Computed values

A sheet of ordered W0.75Mo0.25S2 (space group Pm, #6) (2-layer slab) was studied in r2SCAN+rVV10, where its calculated band gap equals 1.39 eV. In experiments on W0.75Mo0.25S2 (alloy, P63/mmc), the optical gap is 1.9 eV (1 layer, reflectance contrast at room temperature).
Within DFT-PBEsol, a (110) film of Mg1 Pd1 Rh1 Sc1 (with a thickness of about 11 Å) is found to have a calculated band gap of 0.00 eV.
Se4 V3 (space group P6_3/m, #176) was studied in DFT (LDA), where its calculated band gap equals 0.00 eV.
Within rev-vdW-DF2, Au1 Cu1 (space group Pm-3m, #221) is found to have a calculated band gap of 0.00 eV.
Within HISS, At1 F1 Ra1(101) surface (space group P4/nmm, #129) (film 8.3 angstroms in thickness) is found to have a calculated band gap of 3.53 eV.
Within PBEsol0, Hf1 Pt1 S8 Ti1 Zr1 (space group P2/m, #10) is found to have a calculated band gap of 2.00 eV.
Within HSE06+D3, a sheet of As1 Sb1 Te3 (space group Pnma, #62) (1L) is found to have a calculated band gap of 1.10 eV.
Within DFT-HSE06, Pd3ZnIn2 (space group P4/mmm) is found to have a calculated band gap of 0.00 eV.